DFT results

DFT (r2SCAN) predicts that YTh2SiN5 [P-4c2, #116] has a mean atomic volume of 13.5 A^3/atom. r2SCANh gives Mg4Nb2O9 [P-3c1, #165] a net magnetic moment μ of 0.00 Bohr magnetons per atom. DFT (r2SCAN) predicts that Pd2ZnP [Pmn21] has an E_form of -0.42 eV per atom. r2SCAN+rVV10 predicts that lanthanum copper oxysulfide [P4/nmm, #129] has a density of 6.25 g cm⁻³, an E_compound − E_competing phases of -29 meV per atom and an energy of cohesion of 5.87 eV per atom. Experiment gives it a density of 6.14 g/cm³ (measured density). r2SCAN with independent particles and HSE06's gap predicts that Na4BaP2 [R-3m, #166] (gap: HSE06, wavelength: 589, thickness: 500) has a spread in the absorption edge across light polarizations of 0.04 eV, an α at λ = 589 nm of 5.31 per μm, a maximum theoretical power conversion efficiency (PCE) of a solar absorber layer 500 nm thick of 28.8 % and an ion-clamped dielectric constant within the independent-particle approximation (IPA) of 6.97. DFT (PBE) predicts that Li5Cr2As4 [I-4] has a mean atomic volume of 19.1 A^3/atom. DFT (r2SCAN) predicts that NbIrAl [P-62c] has a mean atomic volume of 16.0 A^3/atom. r2SCAN+rVV10 predicts that Cs2TiS3 [Cmcm, #63] has a density of 3.70 g cm⁻³, an E_compound − E_competing phases of -78 meV per atom and an energy of cohesion of 4.28 eV per atom. DFT (r2SCAN) predicts that CuFeO(PO4) [C2/c] has a density of 4.35 g cm⁻³, an E_compound − E_competing phases of 34 meV per atom and an energy of cohesion of 5.03 eV per atom. self-consistent phonons (a learned potential corrected by PBEsol, on DFT's structure as the potential relaxed it when warm) gives Rb2Pt3Te4 [Fddd] (temperature: 300) a SCPH static-limit frequency of the lowest superlattice phonon at 300 K with a potential corrected to the PBEsol level of 8 cm-1, a static-limit frequency of the softest cell-doubling zone-boundary mode at 300 K from SCPH with a PBEsol-corrected interatomic potential of 8 cm-1, a static frequency ω of the lowest-lying q = 0 optical phonon at T = 300 K by SCPH on a PBEsol-corrected potential of 12 cm-1, an anharmonicity score σ^A with nuclear quantum effects at T = 300 K from SCPH using an ML potential corrected to PBEsol of 0.25, a volume per atom at 300 K (SCPH, PBEsol-corrected ML potential) of 31.70 A^3/atom and a vibrational free energy at 300 K (SCPH, PBEsol-corrected ML potential) of -72.5 meV per atom. DFT (r2SCAN) predicts that LiCo2S2 [P4mm, #99] has a density of 3.90 g cm⁻³, an energy of cohesion of 4.02 eV per atom and a DOS at EF of 0.37 per eV per atom. DFT (r2SCAN) predicts that KMn4AsS3 [I4mm] has a net magnetic moment μ of 0.00 Bohr magnetons per atom. r2SCAN+rVV10 predicts that TlLu2AsSe2 [R-3m, #166] has a net magnetic moment μ of 0.00 Bohr magnetons per atom. DFT (r2SCAN) predicts that LiSr2RhH4 [I4/mmm, #139] has a density of 4.27 g cm⁻³, an E_compound − E_competing phases of 42 meV per atom, an energy of cohesion of 3.01 eV per atom and a DOS at EF of 0.29 per eV per atom. r2SCAN+rVV10 gives Cs2PbCl2F4 [I4/mmm, #139] a theoretical VBM–CBM gap of 2.96 eV. DFT (r2SCAN) gives LaTiSbO6 [P312] a bulk modulus B of 145 GPa. G0W0 with the Bethe-Salpeter equation (from r2SCAN) gives trigonal yttrium oxyfluoride a theoretical optical gap E_opt from G_0W_0 plus the Bethe-Salpeter equation of 6.40 eV, a lowest zero-momentum exciton energy EX (G0W0/BSE) of 6.40 eV and a theoretical Eb of the optical-gap exciton of 1.21 eV. In the lab, it shows a band gap of 7.2 eV (powder). r2SCAN+U predicts that CuNiFe4O8 [C2/m, #12] has a mean atomic volume of 10.5 A^3/atom. DFT (r2SCAN) predicts that Ta2Ni4P [P4_2/mnm, #136] has an E_form of -0.32 eV per atom. r2SCAN+U+rVV10 gives KMoOCl4 [P4] a max. atomic moment of 0.41 μB, a net magnetization of 0.00 T and a ferromagnetic stabilization energy relative to the lowest competing magnetic order of -1 meV per magnetic atom. DFT (r2SCAN) gives TiVMo2O6 [R3, #146] an E_form of -2.35 eV per atom. DFT (r2SCAN) predicts that Ca3ZnAlAs4 [C2, #5] has a net magnetic moment μ of 0.00 Bohr magnetons per atom. DFT (r2SCAN) gives Rb4Pb2Hf3O7 [P-1] a density of 5.75 g cm⁻³, an E_compound − E_competing phases of 40 meV per atom and an energy of cohesion of 5.48 eV per atom. DFT (PBE) predicts that Ca2CrVO6 [P2_1/c, #14] has a max. atomic moment of 1.96 μB, a net magnetization of 0.00 T and a ferromagnetic stabilization energy relative to the lowest competing magnetic order of -101 meV per magnetic atom.